TeSiO₄ (Cmmm) (on the lattice of TeGeO4) was studied in r²SCAN+rVV10, where its calculated Eg equals 0.7 eV. Within SevenNet-l3i5 (machine-learned potential), Ta2NbWMo2 (Cmm2) (+1% biaxial strain in the (100) plane) is found to have an average volume per atom of 17 Å³/atom. Si₃C₂Ge (Cm) was studied in r²SCAN, where its average volume per atom equals 13 Å³/atom. Ga₃AlN₄ (P4̄m2) was studied in GGA-PBEsol, where its minimum optical phonon frequency ω_min at the Γ point (imaginary modes negative) equals 148.2 cm^-1. LaScAl₂O₆ (P4/mmm) was studied in MACE-MPA-0 (machine-learned potential), where its average volume per atom equals 10 Å³/atom. Within HSE, Ge5Si7 (P3m1) (-1.5% biaxial strain in the (10-10) plane) (remark: doubtful: the result may owe much to the strain of another method's geometry) is found to have a calculated Eg (direct) of 0.807 eV. Within GGA-PBEsol, MgCdSe₂ (I4̄2d) is found to have an elastic stiffness constant C33 of 62.37 GPa and an elastic stiffness constant C44 of 21.87 GPa. MgZn3O4 (P3m1) (-1% biaxial strain in the (0001) plane) was studied in PW91, where its calculated Eg equals 1.2 eV. Experiment gives Mg0.25Zn0.75O (alloy, wurtzite, P63mc) a band gap of 3.8 eV (film, 300 K, optical absorption).